[rev-vdW-DF2] monoclinic TaPCl (Cm): density of states within about 0.2 eV of the Fermi energy = 0.366 states/eV per atom
[PBEsol] rhombohedral ScCuO3 (R-3c), cell parameters taken from GdCuO3: density of states within about 0.2 eV of the Fermi energy = 0.312 states/eV per atom
[r2SCAN+rVV10] monoclinic SnReSe4 (C2/m): density of states within about 0.2 eV of the Fermi energy = 0.418 states/eV per atom, near-E_F spin polarization = 35.54 %
[r2SCAN] L12 trinickel aluminide: density of states within about 0.2 eV of the Fermi energy = 0.582 states/eV per atom, average electron speed at the Fermi level = 3.140 10⁵ m/s, near-E_F spin polarization = -64.63 %, largest single-site spin moment (m_max) = 0.326 μ_B; vs observed: ordered moment = 0.075 μB (cubic Cu3Au type (L1_2), for Ni, magnetisation)